DFT results

Q: What does PBE+U give for LuO8SbV2 in #119?
A: The maximum local spin moment is 0.000 μB.

Task: estimate the LDA result for Ni2O4Zn in #227.
Answer: maximum local spin moment 0.708 μB

Q: What does HSEsol give for K6MnTe4 in #186 (ferromagnetic order)?
A: The maximum local spin moment is 4.430 μB.

Task: estimate the r²SCAN result for CrKO7P2 in #5.
Answer: maximum local spin moment 2.869 μB

Q: What does r²SCAN give for Bi2O12Pb7V in #5?
A: The maximum local spin moment is 0.910 μB.

Q: What does revTPSS give for CrNaO2 in #12 (under an applied pressure of 8 GPa)?
A: The maximum local spin moment is 2.691 μB.

Task: estimate the PBE+U result for MnNiO5P in #15.
Answer: maximum local spin moment 3.920 μB

Q: What does r²SCAN give for BaMnO3Rb in #64?
A: The maximum local spin moment is 3.630 μB.

Task: estimate the r²SCAN result for AlCrO5Sr2 in #46.
Answer: maximum local spin moment 2.810 μB

Q: What does LDA give for corundum V2O3 in R-3c?
A: The maximum local spin moment is 0.790 μB.
In experiments on it, the ordered moment is 1.2 μB (for V).

Q: What does r²SCAN give for O4TaV in #119 (ferromagnetic (110) sheets with alternating magnetization)?
A: The maximum local spin moment is 1.719 μB.

Q: What does r²SCAN give for KMnCO3F in P-6m2 (remark: not the ground state)?
A: The maximum local spin moment is 4.626 μB.

Q: What does PBEsol give for GdCuSn in P63mc (+2% uniaxial strain along [1-100], other dimensions held)?
A: The maximum local spin moment is 7.178 μB.
When unstrained GdCuSn (P63mc) is measured, the ordered moment is 6 μB (polycrystal, for Gd, 4 K, neutron powder diffraction).

Q: What does PBEsol give for HfO4V in #4 (remark: doubtful)?
A: The maximum local spin moment is 0.775 μB.

Q: What does r2SCAN0 give for K6MnSe4 in P63mc (spins ferromagnetic)?
A: The maximum local spin moment is 4.484 μB.

Task: estimate the PBE+U result for BaSb2Fe2O7 in R32.
Answer: maximum local spin moment 4.170 μB

Q: What does PBE give for Al5Cr2Sn in #12?
A: The maximum local spin moment is 1.960 μB.

Task: estimate the PBE+U result for O5VW in #31 (ferromagnetic order).
Answer: maximum local spin moment 1.013 μB

Task: estimate the LDA result for Cl2Co in #164 (using the CoBr2 cell parameters).
Answer: maximum local spin moment 2.415 μB
In experiments on unstrained Cl2Co (rhombohedral, R-3m), the ordered moment is 3.1 μB (for Co, neutron diffraction).

Task: estimate the optB86b-vdW+U result for Fe2OSe in #65 (biaxially strained by +2% in the (001) plane).
Answer: maximum local spin moment 3.507 μB

Task: estimate the PBE result for Al2C3Cr2Ti3 in #166.
Answer: maximum local spin moment 0.030 μB

Task: estimate the PBE result for ilmenite NiO3Ti in #148 (biaxially strained by -1.2% in the (0001) plane).
Answer: maximum local spin moment 1.523 μB, strain energy 3.761 meV per atom and average of the two in-plane principal stresses (tension taken as positive) -4.530 GPa
Measurements on unstrained NiO3Ti (R-3) find an ordered moment of 2.3 μB (for Ni, neutron diffraction).

Q: What does r²SCAN give for VCr3O6 in R3?
A: The maximum local spin moment is 2.870 μB.

Task: estimate the PBE+U result for FeF3 in Pm-3m (+0.8% biaxial strain in the (001) plane).
Answer: maximum local spin moment 4.484 μB, strain energy 0.935 meV per atom and average of the two in-plane principal stresses (tension taken as positive) 2.028 GPa
Measurements on unstrained FeF3 (pyrochlore, Fd-3m) find an ordered moment of 3.32 μB (for Fe, neutron diffraction).